DFT results

crystal; symmetry; system; theory; formation energy [eV/atom]; measured
mercurous sulfate (Hg2SO4); P2/c; -; vdW-DF3-opt2; -1.01; formation enthalpy = -743.1 kJ/mol, or -1.1 eV/atom (monoclinic, 298 K)
α-beryllium sulfate; -; -; LAK; -1.98; formation enthalpy = -288.05 kcal/mol, or -2.0818 eV/atom (α, 298 K)
C40 TaSi2; P6422; on the r2SCAN structure; RPA; -0.44; formation enthalpy = -27.9 kcal/mol (298 K)
neodymium ditelluride (NdTe2); P4/nmm; -; PBE+D3; -1.31; -
Rh2VSn; I4/mmm; -; optB88-vdW; -0.38; -
CsHoZnTe3; Cmcm; -; BEEF-vdW; -1.11; -
bütschliite K2Ca(CO3)2; -; -; BEEF-vdW; -2.06; -
CeWO4Cl; Pc; -; DFT-r2SCAN; -2.83; -
rubidium titanyl phosphate (RbTiO(PO4)); Pna21; -; B3LYP; -2.83; -
epsilon-tellurium tetraiodide; -; -; DFT-PBEsol; -0.09; TeI4 (phase not stated): formation enthalpy = -42.16 kJ/mol (298.15 K, e.m.f.)
Pd2ZrIn; Fm-3m; -; SCAN; -0.79; -
chalcopyrite cadmium germanium arsenide; -; -; optB86b-vdW; -0.06; formation enthalpy = -64.8 kJ/mol
BaTe4O9; C2/c; -; DFT-PBEsol; -1.41; -
LiBa4Ga5Se12; P-421c; -; RPBE; -1.19; -
lacunar spinel GaV4Se8; F-43m; -; DFT-r2SCAN; -0.92; -
ceria (CeO2); -; -; optB88-vdW; -3.70; formation enthalpy = -1089 kJ/mol, or -3.763 eV/atom (298 K)
LaCu2; P6/mmm; -; PET-MAD (a learned potential that was trained on r2SCAN), at its own relaxed structure and not DFT's; -0.20; -
rock-salt chromium nitride; Fm-3m; -; DFT-r2SCAN; -0.86; formation enthalpy = -123.1 kJ/mol (298 K)
Pb5S2I6; C2/m; -; r2SCAN-L; -0.73; -
LaFe4Sb12; Im-3; -; revPBE; -0.19; -
rock-salt indium monotelluride; -; -; HSE06+D3; -0.35; InTe (I4/mcm): formation enthalpy = -17.2 kcal/mol, or -0.373 eV/atom (298 K)
Rh2TiSn; I4/mmm; -; r2SCAN+D3; -0.82; -
YCu; Pm-3m; -; PET-MAD (a learned potential that was trained on r2SCAN), at its own relaxed structure and not DFT's; -0.23; formation enthalpy = -39 kJ/mol, or -0.2 eV/atom
Sc2Co; I4/mcm; -; vdW-DF2; -0.33; formation enthalpy = -80.2 kJ/mol (give or take 0.02, by direct synthesis calorimetry)
L21 Pd2ZrAl; -; -; rVV10; -0.78; -
Bi2Ge3O9; P63/m; -; vdW-DF2; -1.61; -
cotunnite (lead chloride); -; -; revPBE; -1.15; formation enthalpy = -359.1 kJ/mol (C23, 298 K)
Ag5SbS4; Cmc21; -; r2SCAN+rVV10, corrected for spin-orbit coupling; -0.17; -
rock-salt lead selenide; Fm-3m; -; DFT-r2SCAN; -0.67; formation enthalpy = -102.9 kJ/mol (298 K)
Cs2CdSn3Se8; P212121; -; DFT-PBE; -0.68; -
rhodium silicide (RhSi); P21/c; -; MS2; -0.72; RhSi (P213): formation enthalpy = -122.17 kJ/mol, or -0.63312 eV/atom
CsBi4Te6; C2/m; -; HSEsol; -0.41; -